crystal; symmetry; case; theory; remark; formation energy [eV per atom]; lab value
lithium iron phosphate (LiFePO4); Pnma, No. 62; -; optB88-vdW; -; -2.1; formation enthalpy -1616 kJ/mol (triphylite, 298 K)
ThMn12-type titanium beryllide; -; -; BEEF-vdW; -; -0.1; -
Na2CdSnS4; C2, No. 5; -; revPBE+D3; it relaxed far from the starting structure; -0.9; -
perovskite YTiO3; Pnma, No. 62; -; r²SCANh; -; -3.6; -
lacunar spinel AlV4S8; F-43m, No. 216; -; r²SCAN+rVV10; -; -1.2; -
NbIr; P4/mmm; -; vdW-DF2; -; -0.6; -
MgCu2-type CePt2; -; -; DFT (PBE); -; -1.0; -
Ba2YInSe5; Cmc21; -; LAK; -; -1.9; -
L12 CrPt3; -; -; r²SCAN+rVV10; -; -0.3; -
C54 titanium disilicide; -; -; HSE06 hybrid DFT; -; -0.6; formation enthalpy -160 kJ/mol (mass spectrometry)
copper zinc germanium selenide (Cu2ZnGeSe4); I-4, No. 82; -; HSE06+D3; -; -0.5; -
C15 yttrium dialuminide; -; -; SCAN; -; -0.6; formation enthalpy -160 kJ/mol (give or take 0.026, at 298 K, by high-temperature Calvet calorimetry)
spinel ZnCr2S4; Fd-3m; -; r²SCANh; -; -1.1; -
CaC2; I4/mmm; -; revPBE; -; 0.0; formation enthalpy -59.8 kJ/mol (C11, 298 K)
CdSc2S4; Fd-3m; -; r2SCAN meta-GGA; -; -1.8; -
β-ferrous sulfate; -; -; BEEF-vdW; -; -1.2; FeSO4 (phase not stated): formation enthalpy -220.5 kcal/mol (298 K)
rocksalt tantalum carbide; -; -; BEEF-vdW; -; -0.6; formation enthalpy -0.759 eV/atom (298 K)
C15 TaCo2; Fd-3m; -; vdW-DF2; -; -0.2; -
LuAu2; I4/mmm; -; PBE+D3; -; -0.9; -
CeRh3; Pm-3m, No. 221; structure relaxed at the r²SCAN level; RPA; -; -0.6; -
α-diplatinum silicide; -; -; vdW-DF2; -; -0.5; formation enthalpy -213 kJ/mol (298 K)
vacancy-ordered double perovskite Rb2TeBr6; Fm-3m; -; r²SCAN+D4; -; -1.2; -
marcasite-type ruthenium diantimonide; -; -; revPBE+D3; -; -0.3; formation enthalpy -50.39 kJ/mol (powder, high-temperature direct synthesis calorimetry)
Ca5(BO3)3F; Cm, No. 8; -; optB86b-vdW; -; -3.2; -
α-NbO2; I41/a; -; vdW-DF-cx; -; -2.7; formation enthalpy -795.3 kJ/mol (α, 298 K)
scheelite-type sodium periodate; -; -; DFT (PBEsol); -; -0.7; formation enthalpy -429.28 kJ/mol (298 K)
antifluorite sodium oxide; -; -; vdW-DF3-opt2; -; -1.3; formation enthalpy -418 kJ/mol, or -1.444 eV/atom (298 K, NIST-JANAF thermochemical tables)
CeIn3; Pm-3m; -; PBE+D3; -; -0.4; formation enthalpy -47.88 kcal/mol (AuCu3 type, 298 K, DTA)
tetragonal tungsten disilicide; -; -; r²SCAN-L; -; -0.2; formation enthalpy -22 kcal/mol (C11 tetragonal)
Cs3Sb2Br9; P-3m1; -; vdW-DF3-opt2; -; -1.2; -
ZrGeO4; I41/a; -; revPBE+D3; -; -2.5; -
mercury indium sulfide thiospinel; -; -; BEEF-vdW; -; -0.4; -